Calculated properties

crystal & space group & case & method & computed energy band gap [eV] & lab value \\
\hline
rock-salt LiCl & Fm-3m & at 6 GPa & GW (G₀W₀@LDA) & 9.55 & LiCl (Fm-3m) at ambient pressure: band gap 9.4 eV \\
FeB2N3 & R32 & no spin & HSE06 & 0.00 & - \\
C3Si & P3m1 & - & HSE06@PBE & 2.06 & - \\
ordered Mg0.5Zn0.5Cl2 & Cmmm & - & GW (G₀W₀@PBE) & 5.65 & - \\
Ti2HfBa3O9 & P-3m1 & - & HSE06 & 3.60 & - \\
Au2In2O3S3 & C2 & +1% biaxial strain in the (100) plane & HSE06@PBE & 0.90 & - \\
Ta2LiKO6 & R32 & at 4 GPa & PBEsol & 2.65 & - \\
ordered Ge0.0625Si0.9375 & Amm2 & +1.5% biaxial strain in the (010) plane & PBE0@PBE & 1.71 & - \\
Al4Ga3P7 & R3m & R3m order with 14% unlike pairs & r2SCAN & 1.72 & - \\
PdLi2O2 & Immm & +1% biaxial strain in the (100) plane & PW91 & 1.16 & - \\
Tl6SeO6 & R-3 & - & mBJ & 2.22 & - \\
rock-salt LaSb & Fm-3m & +1.5% biaxial strain in the (001) plane, other dimensions held & revPBE+D3(BJ)-ATM & 0.00 & unstrained LaSb (NaCl type, Fm-3m): band gap 0 eV (a metal, no gap) \\
AlGa2P3 & Cm & Cm order with 39% unlike pairs & PBE0@PBE & 2.82 & - \\
In2Ca3As4 & Pnnm & - & PBEsol & 0.17 & - \\
Ga4ZnCdO8 & F-43m & -3.6% biaxial strain in the (110) plane, other dimensions held & PBEsol & 2.31 & - \\
GeTi2SnO6 & P4/mmm & - & PBEsol & 1.33 & - \\
GaLiO2 & I41/amd & - & PBE & 3.11 & GaLiO2 (Pna21): band gap 5.2 eV \\
ordered Sn0.5Si0.5O2 & P2 & -1% uniaxial strain along [010] & PBEsol+D3 & 2.11 & - \\
Cu2NiSn & Cmcm & +1% biaxial strain in the (001) plane & LDA & 0.00 & - \\
2H-AlAuO2 & P63/mmc & +1% biaxial strain in the (0001) plane, other dimensions held & HSE06@PBE & 1.59 & - \\
CoSe & Cmcm & -1% biaxial strain in the (001) plane & PBE & 0.00 & - \\
Zr2Si & I4/mcm & - & revPBE & 0.00 & band gap 0 eV (tetragonal, metallic, no gap) \\
CuPt-ordered GaP0.5As0.5 & - & +1.5% biaxial strain in the (11-20) plane & HSE06@PBE & 1.53 & unstrained GaP0.5As0.5 (alloy, F-43m): band gap 2.0 eV (300 K) \\
ReO3-type WO3 & - & - & GW (G₀W₀@LDA) & 1.21 & WO3 (γ, monoclinic I): band gap 2.6 eV (298 K) \\
Hf3Se5S & - & 2D form, +1.6% biaxial strain in its plane & HSE06@PBE & 1.77 & - \\
ZnNi2Nb & P4/mmm & - & PW91 & 0.00 & - \\
CdPbS2O6 & Pm & - & LDA & 2.74 & - \\
Rh3Ru7 & P3m1 & +1% biaxial strain in the (10-10) plane & PBEsol & 0.00 & - \\
ordered Ta0.5Nb0.5W & F-43m & at 12 GPa & r2SCAN & 0.00 & - \\
Sc2In2GaN5 & R3m & -1% biaxial strain in the (0001) plane & LDA & 0.80 & - \\
AlYN2 & P-6m2 & - & HSE06@PBE & 1.52 & - \\
SnHfO4 & P4/mmm & at 12 GPa & PBEsol & 0.96 & - \\